DFT results

We ran r2SCAN on VNb₅Sn₂ in P4̄m2 and found that its density of electronic states g(E) within roughly 0.2 eV on either side of the Fermi level is 1.410 states/eV per atom.
When TiCo₄Cu in F4̄3m is calculated with r2SCAN-L (remark: doubtful), the heat of formation is -0.10 eV/atom.
In experiments on TiCr2 (C15, Fd-3m) at ambient pressure, a = 6.91 Å. When cubic Laves phase TiCr₂ (under an applied pressure of 16 GPa) is calculated with r2SCAN, the length of lattice vector a is 6.661 Å, the ρ_calc is 6.826 g/cm^3, the mean nearest-neighbour distance is 2.491 Å, the distance from titanium to the closest atom in its first coordination shell is 2.762 Å, the distance from Ti to its farthest first-shell neighbor is 2.884 Å and the relative volume change is -6.331 %.
When BaSr₃Pt₄Te₄ in C2/m (+1% [010] uniaxial strain) is calculated with r2SCAN, the E_strained − E_unstrained is 0.652 meV atom⁻¹ and the stress along the uniaxial loading direction (positive for tension) is 0.832 GPa.
We ran HSE06 on TiV₂Cr in Immm and found that its V/N is 13.5 Å³/atom.
When Cu₂Ni₃Sn₂ in Cm (+1.5% [100]/[010] shear strain) is calculated with HSE06, the calculated energy gap is 0.00 eV.
We ran TPSS on GaBiS₄ in Cmmm and found that its density of electronic states g(E) within roughly 0.2 eV on either side of the Fermi level is 0.649 states/eV per atom.
We ran MACE-MPA-0 (machine-learned potential) on BaGdFe4O7 in I-4 (remark: without LO-TO splitting) and found that its highest phonon wavenumber at q = 0 (without LO–TO splitting) is 506 cm-1.
We ran r2SCAN on Pt₅Zn₃ in Pbam and found that its V/N is 14.5 Å³/atom.
Measurements on C7H6Cl4N2O2 (Cc) at ambient pressure find a volume of 13.28 Å³/atom (295 K, diffraction). We ran r2SCAN+D3(BJ) on C7H6Cl4N2O2 in Cc (at 2 GPa) and found that its V/N is 11.7 Å³/atom.
We ran PET-OMat-S (machine-learned potential) on Zn3HgSe2Te2 in Amm2 and found that its minimum optical phonon frequency ω_min at the Γ point (imaginary modes negative) is 23.44 cm-1.
When TiZnCd₂ in P4/mmm (using the TiZnIn₂ cell parameters) is calculated with r2SCAN (remark: doubtful: differences from other cells or methods may come from unequal k-meshes, smearings or other settings), the G_VRH is 33.77 GPa, the E_Hill is 87.82 GPa, the C11 is 96.78 GPa, the C12 is 62.33 GPa, the C13 is 61.30 GPa and the C33 is 96.84 GPa.